Computed values

Calculations on intermetallic CoGa4 (space group R-3m, rhombohedral) with r2SCAN+rVV10 (remark: with most of the surface rearranged) yield a Wulff shape elongation of 1, an equilibrium morphology flatness of 1.001, a Wulff area fraction of the main facet family of 28 %, a mean specific surface energy of the Wulff polyhedron of 1.19 J/m², a formation energy of a 5 nm nanoparticle of 0.080 eV/atom and a sphericity (Wulff construction) of 0.97.

Calculations on N1 S1 Y2 (space group R-3m, rhombohedral) with r²SCAN yield a mean atomic volume of 17.7 Å3/atom.

Calculations on TaV2C (space group C2221) with r²SCAN yield a theoretical density of 9.55 g/cm³, an energy relative to the most stable decomposition products of 87 meV per atom, a cohesive energy E_c of 6.64 eV/atom and a total DOS at the Fermi energy of 0.54 per eV per atom.

With r²SCAN, we obtain for intermetallic Ta6MnAl6 (space group R-3m, rhombohedral) a mean atomic volume of 15.9 Å3/atom.

Calculations on Ag2 Mg1 S4 Si1 (space group I-42m, tetragonal) with a hybrid's calculation of manganese's light (HSE06 ΔSCF on r2SCAN+U's structure, scaled to measurement) yield a photon energy of Mn(II) emission of 1.938 eV.

Calculations on CuGaSe2 (space group Pna21) with r2SCAN+rVV10 yield a total magnetic moment per atom of 0.00 Bohr magnetons per atom.

With r²SCAN, we obtain for the (130) surface of ErSiH (space group Cmcm) a work function φ of 3.88 eV.

Calculations on CdGa2SiN4 (space group I-42m) with r²SCAN yield a calculated band gap of 1.96 eV.

With r2SCAN+rVV10, we obtain for interstitial Cd in Cd7ZnTe8 (space group F-43m) an interstitial cadmium binding energy of -1.81 eV, a change in cell volume induced by one extra cadmium atom of 21.6 Å3 and a change in total cell magnetisation on addition of one cadmium atom of 0.00 μ_B.

Calculations on As1 Sc1 Te4 (space group Cmc2_1, orthorhombic) (no spin) with rev-vdW-DF2 yield a formation energy from the elements of -0.50 eV/atom.

Calculations on Zr2V3Si4 (zirconium vanadium silicide) (space group Pnma, orthorhombic) with r²SCAN yield a shear elastic modulus of 119 GPa and a Young's modulus of elasticity of 291 GPa.

With r²SCAN, we obtain for the (21-30) surface of 4H-ZnS (space group P63mc) an E_surf of 0.56 J/m².

With band alignment in G0W0 (on r2SCAN's bands), we obtain for the (11-20) surface plane of rhombohedral aluminum carbide an IP (G0W0) of 5.57 eV and a G0W0 electron affinity of 3.16 eV.

Calculations on Be1 Cd8 Mg4 Te16 Zn3 (space group I-4, tetragonal) with HSEsol yield a total magnetic moment per atom of 0.00 Bohr magnetons per atom.

Calculations on Mg2CdTe3 (magnesium cadmium telluride) (space group P3m1, trigonal) with r2SCAN+rVV10 yield a formation energy from the elements of -0.86 eV/atom.

Calculations on CuZn3InS5 (copper zinc indium sulfide) (space group P1, triclinic) with HSE06 yield a total magnetic moment per atom of 0.00 Bohr magnetons per atom.

Calculations on Sr16HfGe15O48 (space group Fm-3m) with r2SCANh yield a theoretical density of 6.45 g/cm³ and an energy relative to the most stable decomposition products of 74 meV per atom.

Calculations on the (310) surface plane of Zr4Sb3 (zirconium antimonide) (space group I-43d, cubic) with r²SCAN yield an E_surf of 1.17 J/m².

Calculations on the (21-34) surface of Y3ScO6 (space group R-3) with HSE06, as a correction to r2SCAN (remark: about 0.3 eV less on a face of like energy) yield an EA (HSE06) of 0.02 eV and a HSE06-calculated ionization energy (IE) of 6.24 eV.

With r²SCAN, we obtain for Ti3WMo2B4 (titanium tungsten molybdenum boride) (space group Pm, monoclinic) a calculated band gap of 0.00 eV.

With an estimate of Ce³⁺'s light (r2SCAN+U ΔSCF and a learned potential's force constants, scaled to measurement), we obtain for O7 Sc1 Si2 Y1 (space group C2, monoclinic) an est. Ce(III) 5d-to-4f transition energy in emission of 3.26 eV.

Calculations on KLuZnTe3 (space group Cmcm) with HSE06 yield a calculated lowest direct bandgap of 2.07 eV.

Calculations on intermetallic Ca7Au3 (space group Pbca, orthorhombic) with r²SCAN yield a theoretical density of 4.63 g/cm³, an energy relative to the most stable decomposition products of 0 meV per atom, a cohesive energy E_c of 3.08 eV/atom and a total DOS at the Fermi energy of 0.64 per eV per atom.

With r²SCAN, we obtain for cubic perovskite calcium stannate (space group Pm-3m, cubic) (no spin) a calculated lowest direct bandgap of 3.60 eV.

Calculations on K3TaS4 (potassium tantalum sulfide) (space group Pnma, orthorhombic) with r2SCAN+rVV10 yield a STH binding energy of 0.173 eV and a self-trapped hole (STH) level above E_v of 0.72 eV.

With r²SCAN, we obtain for the (10-11) surface of NdIr3 (space group R-3m) a work function φ of 3.20 eV.

With r2SCAN+rVV10, we obtain for the (312) surface of MgZn2Te2S (space group Imm2) an E_surf of 0.51 J/m².

With the study of doping limits (r2SCAN, against HSE06's band edges), we obtain for 10H-SiC (space group P3m1) an E_C − E_F at the n-type doping limit of -1.56 eV and a p-type pinning level E_pin − E_VBM of -0.66 eV.

Calculations on MgNb2O6 (space group P42/mnm) with r²SCAN yield a mean atomic volume of 11.4 Å3/atom. In experiments on MgNb2O6 (Pbcn), the volume is 11.31 Å³/atom (diffraction).

Calculations on YCo2Si2 (yttrium cobalt silicide) (space group I4/mmm, tetragonal) with r2SCAN, from the Fermi surface yield a direction-averaged plasma frequency of 4.08 eV.

Calculations on HgCd7Te8 (mercury cadmium telluride) (space group F-43m, cubic) with HSE06 yield a calculated SOC-corrected band gap of 0.98 eV.

Calculations on L12 MnZn3 (space group Pm-3m) with r²SCAN yield a minimum anti-site pair energy of 0.80 eV.